Calculated properties

Cu in I4/mmm was studied in LDA, where its cell volume per atom equals 11 Å^3/atom. In experiments on Cu (Fm-3m), the volume is 11.81 Å³/atom (diffraction).

A 2D form of Au2Te2Se was studied in PBEsol, where its work function Φ equals 4.8 eV.

NaLiB2Br8 in Amm2 was studied in PET-MAD-S 1.6 (machine-learned potential), where its cell volume per atom equals 32 Å^3/atom.

Within r²SCAN, a sheet of TaNb2Te6 is found to have a work function Φ of 4.8 eV.

Pb4Ti2Sb2O13 in Imm2 (+1.5% biaxial strain in the (100) plane, other dimensions held) was studied in PBE, where its CBM effective mass equals 0.32 mₑ.

Within PET-MAD-S 1.6 (machine-learned potential), GaAl2P3 in P3m1 (remark: without LO-TO splitting) is found to have a highest phonon wavenumber at q = 0 (without LO–TO splitting) of 448 cm^-1.

Within PBE0, cubic PbZrO3 in Pm-3m is found to have a calculated lowest direct band-gap energy E_dir of 4.159 eV.

SnGeSi2O8 in Cmm2 (under biaxial strain of -2% in the (001) plane) was studied in PBE, where its cell volume per atom equals 9 Å^3/atom.

Nb7Ni6 in R-3m was studied in RPBE, where its DOS near E_F (about ±0.4 eV) equals 1.073 states/eV per atom.

Within LDA, PbGeO3 in Cm ([100] axis strained uniaxially by -2%) is found to have a distance from oxygen to the furthest atom in its first coordination sphere of 2.144 angstrom and a mean lateral strain ε_lat of 0.154 %.

Within PBE, Cu3VO4 in I-42m ([100] axis strained uniaxially by +2%) is found to have a cell volume per atom of 12 Å^3/atom.

ScIn2AlN4 in P-42m was studied in MACE-MPA-0+D3(BJ) (machine-learned potential), where its bulk modulus B equals 134 GPa.

Within MACE-MPA-0 (machine-learned potential), Si3Sb4 in Fd-3m is found to have a longitudinal wave velocity of the polycrystalline aggregate of 3.601 km/s, an aggregate shear-wave velocity V_S of 1.596 km/s and a Debye temperature Θ_D from the average sound velocity of 179.4 K.

Within HSE06@PBE, rhombohedral BiAlO3 in R3c (shear strain of +1.8% between the [0001] and [1-100] directions) is found to have a calculated lowest direct band-gap energy E_dir of 4.039 eV.

Within PBE+D3(BJ), InTaS2Se2 in Pm (under biaxial strain of +0.5% in the (100) plane) is found to have a distance from tantalum to the furthest atom in its first coordination sphere of 2.690 angstrom and a strain perpendicular to the (100) plane of -0.125 %.

Li2Ga2SSe3 in P3m1 (lattice fixed to that of In2Ga2SSe3) was studied in PBE+D3(BJ), where its calculated bandgap equals 0.2 eV.

TiWNi2 in P4/mmm (on the lattice of TiWRu2) was studied in WC, where its DOS near E_F (about ±0.2 eV) equals 1.552 states/eV per atom and its mean carrier speed at the Fermi energy equals 2.324 10⁵ m/s.

Within PBEsol, SnSi2 in P3m1 (remark: doubtful: the gap is so narrow that the bands may be crossed or inverted) is found to have a calculated lowest direct band-gap energy E_dir of 0.089 eV.

Within PBEsol, CaCo2Se4 in Fd-3m is found to have a lowest ω_opt(Γ) (< 0 if imaginary) of 61.61 cm^-1.

Within PBE+D3(BJ)+SOC, 4H-Au in P6_3/mmc (initial structure: P63/mmc) (remark: doubtful: it includes the strain energy of another functional's geometry) is found to have an energy relative to the face-centred cubic (fcc) structure of 1.20 meV/atom.

SiGeP2O in P2_1 (under biaxial strain of +0.5% in the (010) plane) was studied in PBEsol, where its hole effective mass (harmonic mean over directions) equals 0.679 mₑ, its elastic strain energy equals 0.243 meV/atom and its average in-plane stress (tensile positive) equals 0.552 GPa.

Within PBE+D3(BJ), Mo3ReS8 in P-6m2 is found to have a lowest ω_opt(Γ) (< 0 if imaginary) of 24.02 cm^-1.

CoCuAl5 in Cm (+2.4% [010] uniaxial strain, lateral dimensions fixed) was studied in MACE-MPA-0 (machine-learned potential), where its elastic strain energy equals 4.641 meV/atom and its stress along the uniaxial loading direction (positive for tension) equals 4.149 GPa.

NdCr2BAs in Cmcm was studied in PBE, where its cell volume per atom equals 16 Å^3/atom.

Within TPSS, PdTe2 in P-3m1 (at a pressure of 8 GPa) is found to have a calculated bandgap of 0.0 eV. Experiment gives PdTe2 (C6, P-3m1) at ambient pressure a band gap of 0 eV (a metal, no gap).

Within PBE, RbKBrI in P4/mmm (+2.4% biaxial strain in the (001) plane) (remark: without LO-TO splitting) is found to have a highest phonon wavenumber at q = 0 (without LO–TO splitting) of 97 cm^-1.

SrCu2As2 in P-3m1 (under biaxial strain of +1.2% in the (0001) plane) was studied in r²SCAN, where its a equals 4.103 angstrom, its lattice parameter c equals 7.148 angstrom, its mass density equals 5.809 g/cc, its mean nearest-neighbor separation equals 2.539 angstrom, its min. Cu–1NN distance equals 2.391 angstrom and its distance from copper to the furthest atom in its first coordination sphere equals 2.460 angstrom.

A 2D form of MoS2 (biaxial strain ε_∥ = -0.5%) was studied in MACE-MPA-0+D3(BJ) (machine-learned potential), where its elastic strain energy equals 0.712 meV/atom and its average in-plane stress σ_2D (+ tensile, − compressive) equals -0.759 N/m.

Within r2SCAN+rVV10, Mn3Pd in Pm-3m (remark: not the ground state) is found to have a DOS near E_F (about ±0.2 eV) of 1.230 states/eV per atom, a mean carrier speed at the Fermi energy of 2.404 10⁵ m/s, a spin polarization near the Fermi level of 33.63 % and a largest local magnetic moment (spin contribution) of 3.102 μB.

Within r²SCAN, a sheet of AlIn4GaTe3Se3 is found to have a calculated lowest direct band-gap energy E_dir of 2.014 eV.

Within HSE06@PBE, hexagonal La2O3 (under biaxial strain of +3% in the (0001) plane) is found to have a calculated lowest direct band-gap energy E_dir of 5.821 eV. Measurements on La2O3 (C-form, Ia-3) find an optical gap of 5.6 eV (film, onset of strong absorption, UV absorption edge).

CdZnSSe in P3m1 was studied in Stillinger-Weber (force field), where its lowest ω_opt(Γ) (< 0 if imaginary) equals 56.64 cm^-1.